Simulation summary

Crystal; Symmetry; System; Method; Remark; Result; lab value
rhombohedral Cs4ZnP2; R-3m, No. 166; under biaxial strain of +0.8% in the (0001) plane; DFT (r2SCAN); -; total (electronic + ionic) dielectric constant 9.0; -
cubic PbSiO3; Pm-3m, No. 221; under biaxial strain of -3% in the (001) plane; DFT (r2SCAN); -; atomic volume 10.0 Å³ per atom; unstrained PbSiO3 (P2/c): volume = 14.79 Å³/atom (diffraction)
cubic NbOsSb; F-43m, No. 216; -; DFT-PBEsol; -; lowest zone-center optical phonon frequency (negative if imaginary) 189.8 cm^-1; -
tetragonal Ni2CuIn; P4/mmm, No. 123; -; hybrid DFT (HSE06); -; "elastic tensor component C33 193.2 GPa; elastic tensor component C44 95.06 GPa; ν_VRH 0.311; longitudinal wave velocity of the polycrystalline aggregate 4.954 km/s; shear sound speed (polycrystalline) 2.595 km/s; elastic-constant Debye temperature T_D 366.9 K"; -
trigonal Mo2C; P-3m1, No. 164; -; PET-MAD-S 1.6 (machine-learned potential); -; lowest zone-center optical phonon frequency (negative if imaginary) 164.9 cm^-1; -
GeSiC2; P-4m2; -; TM; -; calculated smallest valence-to-conduction band gap at the same k-point 1.791 eV; -
hexagonal Zr2Zn; P6_3/mmc, No. 194; -; MACE-MPA-0 (machine-learned potential); without LO-TO splitting; highest phonon wavenumber at q = 0 (without LO–TO splitting) 162 cm^-1; -
rhombohedral ZnSnN2; R3m, No. 160; -; DFT-PBEsol; -; "lowest zone-center optical phonon frequency (negative if imaginary) 91.64 cm^-1; orientation-averaged phonon thermal conductivity at 300 K 47.59 W m⁻¹ K⁻¹; in-plane (⊥ c) lattice thermal conductivity at 300 K 54.69 W m⁻¹ K⁻¹; κ_l,avg (300 K, no isotope scattering) 55.80 W m⁻¹ K⁻¹"; -